First-principles data

Within the study of adsorption in HSE06+D4 (starting from r2SCAN's structures), orthorhombic CaTiO3 (0 0 1) [No. 62] is found to have a HSE06-D4 adsorption energy of CO of -0.36 eV.
Within r2SCAN+rVV10, against HSE06's band edges, Si on S's site in Mg4Se3S [R3m] is found to have a donor ionization energy of 2.34 eV, an acceptor transition level relative to the valence band maximum of 2.39 eV, an ionization energy of the deepest defect level, measured from the nearer band edge of 1.35 eV, a defect luminescence band maximum of 0.70 eV and a classical capture barrier of 0.07 eV.
NaMo3Te3 (10-10) [No. 176] was studied in RPBE (remark: relaxed again to a volume 10% larger than its try's), where its E_ads(H) from RPBE equals 0.76 eV.
Within r2SCAN+U, CuCdF4 [No. 140] is found to have a V/N of 12.2 Å3/atom. Measurements on it find a volume of 12.21 Å³/atom (293 K, diffraction).